Formula & Space group & Case & Theory & Remark & Result & experimental value \\
\hline
Ru1 Ti3 & Immm, #71 & - & PET-OMat-S (machine-learned potential) & - & lowest optical-branch frequency at the BZ center (negative for an imaginary mode) 156.4 1/cm & - \\
Au4 Bi4 Cu1 & I-42m, #121 & - & MACE-MPA-0 (machine-learned potential) & without LO-TO splitting & highest phonon wavenumber at q = 0 (without LO–TO splitting) 164 1/cm & - \\
InCuSe & R-3m & - & MACE-MPA-0 (machine-learned potential) & - & atomic volume 27 Å³/atom & InCuSe (F-43m): volume 16.16 Å³/atom (diffraction) \\
Al3B4P5As2 & Imm2 & +1.5% biaxial strain in the (010) plane, other dimensions held & DFT (r2SCAN) & - & strain energy 6.579 meV per atom; mean biaxial stress (tension positive) 4.418 GPa & - \\